How well do first-principles methods describe K11In6Bi9 (P-1)?

Volume
- calculated, r2SCAN+rVV10: 36.1 Å³/atom
- expt.: 36.54 Å³/atom (diffraction)